First-principles data

| Crystal | Space group | System | Method | Remark | Result | experiment |
|---|---|---|---|---|---|---|
| mercurous iodide | P6₃mc, #186 | - | SevenNet-0 (machine-learned potential) | doubtful: it includes the strain energy of another functional's geometry | formation energy -0.14 eV per atom | Hg2I2 (tetragonal, I4/mmm): formation enthalpy -121.3 kJ/mol |
| A15 Nb₃Pt | - | (001)-plane biaxial strain: +1% | DFT-PBEsol | - | density of states within about 0.2 eV of the Fermi level 1.230 states/eV per atom; energy relative to the unstrained cell 4.657 meV/atom; mean in-plane stress, positive in tension 4.441 GPa | - |
| TiVFe2 | P4/mmm | - | DFT-PBE | - | magnetic moment 0.16 μB per atom | - |
| antifluorite magnesium stannide | - | +4.5% [001]/[110] shear strain | PET-OMAD-S (machine-learned potential) | without LO-TO splitting | highest zone-center phonon 216 cm⁻¹ | unstrained Mg2Sn (antifluorite, Fm-3m): highest zone-centre phonon 221 cm⁻¹ (ceramic, 300 K, Raman spectroscopy) |
| wurtzite lanthanum nitride | P6₃mc, #186 | - | MACE-MPA-0 (machine-learned potential) | doubtful: it relaxed to a cell whose proportions differ from the given one's by over 8%; without LO-TO splitting | highest zone-center phonon 323 cm⁻¹ | - |
| MnFe2Si | R-3m | +1.5% biaxial strain in the (11-20) plane, other dimensions held | DFT-PBE | doubtful | magnetic moment 0.00 μB per atom | unstrained MnFe2Si (Fm-3m): saturation moment per atom 0.575 μB (saturation magnetization) |
| Si2CGe | Cm | +3% uniaxial strain along [100] | DFT-PBE | - | volume 15.1 Å³ per atom | - |
| FeOCl-type titanium nitride bromide | - | - | PBE+D3(BJ) | doubtful | hole mass (harmonic mean over directions) 0.295 m_e | - |
| TaHf₅C₄Si₂ | P3̄m1, #164 | - | DFT-PBE | - | calculated band gap 0.00 eV | - |
| yttrium orthoaluminate | C2/m, #12 | - | PBE0@PBE | - | calculated smallest direct gap 6.528 eV | - |
| Ag5CuSn2 | Pmm2 | -3% biaxial strain in the (010) plane, other dimensions held | vdW-DF-cx | doubtful | energy relative to the unstrained cell 25.78 meV/atom | - |
| TlGaPAs | Ima2, #46 | - | PBEsol+D3 | doubtful: it includes the strain energy of another functional's geometry | energy relative to the Pmm2 order 0.605 meV/atom | - |
| BaIn₂ | P4/nmm, #129 | -1.5% axial strain in the [110] direction | DFT-PBEsol | doubtful: the k-mesh, or the interpolation on it, may be too coarse | lattice constant a 4.893 Å; lattice constant c 8.248 Å; mean distance to the nearest neighbour 3.221 Å; shortest distance from In to its first shell of neighbours 3.062 Å; longest distance from In to its first shell of neighbours 3.062 Å; mean transverse strain 0.339 % | - |
| 3R-molybdenum diselenide | - | (0001)-plane biaxial strain: -1.5% | GFN1-xTB (tight binding) | doubtful: it relaxed to a cell whose proportions differ from the given one's by over 8% | electron effective mass 1.00 electron masses | MoSe2 (1H monolayer, P63/mmc): electron mass 0.8 m_e (monolayer, temperature dependence of Shubnikov-de Haas oscillation amplitude) |
| Mo₇Ir₃ | P3m1, #156 | - | MACE-MPA-0 (machine-learned potential) | - | formation energy 0.05 eV per atom | - |
| 2H-SnS2 | P-3m1 | -2.4% biaxial strain in the (0001) plane | PBE+D3(BJ) | without LO-TO splitting | highest zone-center phonon 352 cm⁻¹ | unstrained SnS2 (P-3m1): highest zone-centre phonon 339 cm⁻¹ (single crystal, room-temperature far-infrared reflectivity) |
| Hg2SSe | P3m1 | - | PBE0 | doubtful: the run may have ended in a false, metastable or unconverged electronic or spin state | calculated band gap 0.56 eV | - |
| ordered CdS₀.₅Se₀.₅ | R3m, #160 | +3.6% [112̄0]/[0001] shear strain | vdW-DF2 | - | calculated smallest direct gap 0.282 eV | - |
| ordered Mg₀.₅Hg₀.₅Te | P4/mmm, #123 | - | MACE-MPA-0 (machine-learned potential) | - | volume 28.8 Å³ per atom | - |
| Cs₄As₃Cl₃ | Cm, #8 | - | LAK | doubtful: it includes the strain energy of another functional's geometry | formation energy -1.30 eV per atom | - |
| MgZn2O3 | C2/m | +1.6% uniaxial strain along [100] | PBE0@PBE | - | calculated smallest direct gap 4.246 eV | MgZn2O3 (alloy, P63mc): band gap 3.99 eV (film, optical transmission) |
| tin monoxide | Cmc2₁, #36 | - | DFT (LDA) | doubtful: it relaxed to a cell whose proportions differ from the given one's by over 8% | volume 16.4 Å³ per atom | volume 19.88 Å³/atom (diffraction) |
| lanthanum yttrium oxide | P3m1, #156 | at a pressure of 5 GPa | DFT-PBEsol | - | lattice constant a 3.753 Å; lattice constant c 5.781 Å; density 6.494 g/cm³; mean distance to the nearest neighbour 2.288 Å; shortest distance from La to its first shell of neighbours 2.303 Å; longest distance from La to its first shell of neighbours 2.557 Å | - |
| C | Fd-3m | - | DFT-PBE | - | static dielectric constant 5.8 | static permittivity 5.5 (diamond, undoped) |